Calculated properties

crystal, symmetry, functional, remark, energy of formation [eV per atom], observed
TeSe3O8, Pm, DFT (PBEsol), doubtful: it includes the strain energy of another functional's geometry, -0.74, -
Cs2MgPbSe4, I-42m, DFT (PBEsol), -, -0.86, -
CdHgZn4S2Te4, C222, DFT-LDA, doubtful: it includes the strain energy of another functional's geometry, -0.42, -
KSrSb (potassium strontium antimonide), P6_3/mmc, PET-OMAD-S (machine-learned potential), -, -0.80, -
CaScNi2Al4, Amm2, r²SCAN-L, doubtful: it includes the strain energy of another functional's geometry, -0.56, -
full-Heusler ZrNi2In, -, AM05, -, -0.46, -
Cu2ZrP2 (copper zirconium phosphide), P-3m1, DFT-LDA, -, -0.75, -
Sn2Be2SSe3, P3m1, TM, doubtful: the cell isn't fully relaxed, -0.48, -
BaSrNi4, Immm, PET-OMat-S (machine-learned potential), -, 0.07, -
CuAg7S4 (copper silver sulfide), Cm, r²SCAN+D3(BJ), -, -0.09, -
β-Nb2N, P-31m, MS-PBEl, -, -0.89, "formation enthalpy -255.6 kJ/mol (298.15 K, combustion bomb calorimetry)"
ordered Sr0.8Ba0.2S, I4/mmm, WC, doubtful: it includes the strain energy of another functional's geometry, -2.19, -